When V (Im-3m) is measured, the volume is 13.83 Å³/atom (diffraction).
Task: estimate the CHGNet 0.3.0 (machine-learned potential) result for V (space group Pm-3n).
Answer: volume per atom 13.5 A^3/atom

Q: What does r2SCAN give for Cu(Zn) (site 1 of 3) in Mg2O7Zn5 (space group Imm2) (1-in-10 replacement)?
A: The substitution energy is 2.54 eV.

Task: estimate the PBEsol result for the (110) surface of Sr2P (space group Fd-3m) (11.0 Å film).
Answer: WF 2.72 eV

Task: estimate the PET-OMat-S (machine-learned potential) result for the (100) surface of AlNi4Zn (space group C2/m) (7.6 Å slab).
Answer: surface energy γ 1.98 J/m2

Q: What does HSEsol give for S(Sb) in a sheet of OSbSe (1-in-10 replacement) (remark: doubtful: the cell isn't fully relaxed)?
A: The ionization potential (IP) is 5.60 eV.

Task: estimate the PET-OMat-S (machine-learned potential) result for Sb(Te) (next to 2 Cd and 2 Zn) in CdSe2Te2Zn3 (space group Amm2) (1-in-8 replacement).
Answer: substitution energy 1.45 eV

Q: What does PBEsol give for IrNiPd4 (space group Amm2)?
A: The volume per atom is 13.9 A^3/atom.

Task: estimate the r2SCAN result for the (10-10) surface of Ga3Ir2NiTi3 (space group P-62m) (6.1 Å slab).
Answer: WF 4.44 eV

Q: What does LDA give for the (11-20) surface of Li2S (space group P63/mmc) (9.7 Å slab)?
A: The CBM depth below vacuum is 2.13 eV.

Q: What does LDA give for AgAl3Ca3Mg2Tl6 (space group F222) (remark: doubtful: it includes the strain energy of another functional's geometry)?
A: The energy of mixing ΔE_mix (reference states: CaMgTl2Al and CaAgTl2Al, both in space group I-4m2) is -0.988 meV per atom.

Q: What does PBEsol give for P(N) in ordered Sc1.5In0.5N (space group P63/mmc) (25% P-doped)?
A: The electronic density of states near the Fermi level (within about 0.4 eV) is 0.376 states/eV per atom.

Task: estimate the HSE06 result for the (100) surface of GaAl2BN4 (space group I-4) (6.3 Å film) (remark: doubtful: a missing or small moment may come from starting with too little spin, or none).
Answer: theoretical minimum direct band gap 0.388 eV